[HSE06] AlAsSZn (R3m), Cd incorporated on the Al sublattice, 1-in-16 replacement (remark: doubtful: the k-mesh, or the interpolation on it, may be too coarse): computed widest DOS gap near the Fermi level E_F = 1.661 eV, total magnetization of the cell = 1 μB, largest on-site spin moment = 0.088 μB
[HSE06] AlGd3MgS7 (P6_3), neutral Mg on the Gd site, 24-atom supercell (remark: doubtful: the run may have ended in a false, metastable or unconverged electronic or spin state): computed widest DOS gap near the Fermi level E_F = 2.821 eV, computed occupied-unoccupied gap = 0.000 eV, total magnetization of the cell = 34.48 μB, largest on-site spin moment = 6.870 μB
[HSE06] GaLaOSe2 (Pca2_1), Ge incorporated on the Ga sublattice, 1-in-8 replacement: computed widest DOS gap near the Fermi level E_F = 1.007 eV, computed occupied-unoccupied gap = 0.718 eV, total magnetization of the cell = 1 μB, largest on-site spin moment = 0.174 μB
[B1WC] Ba2LaO6Ru (P-1) (remark: not the ground state): computed widest DOS gap near the Fermi level E_F = 1.858 eV, computed occupied-unoccupied gap = 1.858 eV, largest on-site spin moment = 2.108 μB; vs measured: ordered moment 1.96 μB (powder, for Ru, neutron diffraction)
[PBEsol] Al2As4Ga3P (P1), S incorporated on the As sublattice (site 4 of 4), 1-in-12 replacement: computed widest DOS gap near the Fermi level E_F = 1.038 eV, computed occupied-unoccupied gap = 0.000 eV
[HSE12s] copper(II) metasilicate (Pmma) (remark: not the ground state; doubtful): computed widest DOS gap near the Fermi level E_F = 5.323 eV; vs measured: CuSiO3 (dehydrated dioptase, R-3): band gap 3.52 eV (powder, 300 K, UV-VIS reflectance)
[HLE16] O1-NiO2 (P-3m1), In substituting for Ni, 1 in 9: computed widest DOS gap near the Fermi level E_F = 0.614 eV, computed occupied-unoccupied gap = 0.000 eV
[DD-RSH-CAM] B1 potassium bromide, neutral Br vacancy, 54-atom supercell: computed widest DOS gap near the Fermi level E_F = 5.035 eV, computed occupied-unoccupied gap = 2.299 eV, total magnetization of the cell = 1 μB, largest on-site spin moment = 0.007 μB; vs measured: undoped KBr (Fm-3m): band gap 7.5 eV
[HSE06] monoclinic KLuW, neutral native K interstitial, 24-atom supercell (remark: doubtful: the run may have ended in a false, metastable or unconverged electronic or spin state): computed widest DOS gap near the Fermi level E_F = 4.029 eV, computed occupied-unoccupied gap = 0.000 eV
[r2SCANh] N4SiSnZn2 (I-4), Fe incorporated on the Sn sublattice, 1-in-5 replacement: computed widest DOS gap near the Fermi level E_F = 1.974 eV, computed occupied-unoccupied gap = 0.000 eV, total magnetization of the cell = 4 μB, largest on-site spin moment = 3.544 μB
[HSE06] Al2Pu (Fd-3m): computed widest DOS gap near the Fermi level E_F = 0.247 eV, computed occupied-unoccupied gap = 0.247 eV, largest on-site spin moment = 5.221 μB; vs measured: band gap 0 eV (MgCu2 type, metallic, no gap)
[CAM-B3LYP] AlGaPSb (P3m1), neutral Sb on the P site (site 1 of 3), 48-atom supercell: computed widest DOS gap near the Fermi level E_F = 2.739 eV, computed occupied-unoccupied gap = 2.739 eV
[DD-r2SCANH] HIOSr (C2/m), La incorporated on the Sr sublattice, 1-in-8 replacement: computed widest DOS gap near the Fermi level E_F = 4.601 eV, computed occupied-unoccupied gap = 1.632 eV, total magnetization of the cell = 1 μB, largest on-site spin moment = 0.428 μB
[HSE06] AlIn3Sb4 (R3m), Si incorporated on the Sb sublattice (site 4 of 4), 1-in-16 replacement: computed widest DOS gap near the Fermi level E_F = 0.682 eV, computed occupied-unoccupied gap = 0.000 eV
[HSE06] As2In6P3Sb (Pm): computed widest DOS gap near the Fermi level E_F = 0.381 eV, computed occupied-unoccupied gap = 0.381 eV
[evGW@r2SCAN] AlF5Mn (Cmcm), Ga incorporated on the Al sublattice, 1-in-6 replacement: computed widest DOS gap near the Fermi level E_F = 8.925 eV, computed occupied-unoccupied gap = 8.925 eV